Calculated properties

compound, space group, system, functional, remark, result, lab value
ordered ReO3-type FeZrF6, -, "neutral Va(Zr), 32 atoms/cell", r2SCAN+rVV10, -, spin polarisation near the Fermi level -7.20 %; largest spin moment on one atom 4.077 μB, -
Ti2Sn, No. 194, "W(Sn), 1/12 substitution", HSEsol, -, density of states within about 0.4 eV of the Fermi level 0.617 states/eV per atom, -
HfTi3Al2, No. 164, -, HSE06 hybrid DFT, -, elastic constant C33 236.4 GPa; elastic constant C44 82.76 GPa; Poisson's ratio (Hill average) 0.239, -
InGa5Sb6, No. 156, "neutral Va(Ga) (site 5 of 5), 36 atoms/cell", HSE06 hybrid DFT, -, calculated gap between filled and empty levels 0.000 eV; net spin moment of the cell 1 μB; largest spin moment on one atom 0.171 μB, -
Sc2AlN3(100) slab, No. 11, film thickness 10.6 Å, DFT (PBEsol), -, work function 3.57 eV, -
FeRh2Al3(110) slab, No. 123, film thickness 4.1 Å, HISS, -, calculated band gap 0.00 eV, -
Pd5Au6, No. 12, "Cd(Pd) (next to 6 Au and 6 Pd), 1/15 substitution", optPBE-vdW, doubtful: it includes the strain energy of another functional's geometry, substitution energy -0.86 eV, -
W4Mo3, No. 160, -, HSE06 hybrid DFT, -, density of states within about 0.2 eV of the Fermi level 0.355 states/eV per atom, -
Pb2FeBiO6(010) slab, No. 12, film thickness 8.5 Å, r2SCAN meta-GGA, not the ground state, net moment 0.37 μB per atom, -
NiSi, No. 59, "Bi(Si), 1/16 substitution", HSE06 hybrid DFT, -, density of states within about 0.4 eV of the Fermi level 0.266 states/eV per atom, -
AgBiSnS4, No. 74, "Si(Sn), 1/4 substitution", evGW@r2SCAN, -, calculated widest gap near the Fermi level 0.747 eV; calculated gap between filled and empty levels 0.747 eV, -
Hf2CN(100) slab, No. 129, film thickness 9.7 Å, MS1, -, density of states within about 0.2 eV of the Fermi level 0.377 states/eV per atom, -
Mn3P, No. 82, -, SevenNet-0 (machine-learned potential), -, volume 10.8 Å³ per atom, volume = 12.13 Å³/atom (diffraction)
Sc4IrNiCu2, R-3m, "neutral Cu vacancy, 32-atom cell, from the pure elements", r2SCAN meta-GGA, -, defect formation energy 0.77 eV, -
CuPS, No. 62, "neutral S(i), relative to the pure elements, supercell of 24 atoms", DFT (PBEsol), -, defect formation energy 1.46 eV, -
Mg2AgGaSeS3, No. 8, -, DFT (PBEsol), doubtful, hole mass (harmonic mean over directions) 0.635 m_e, -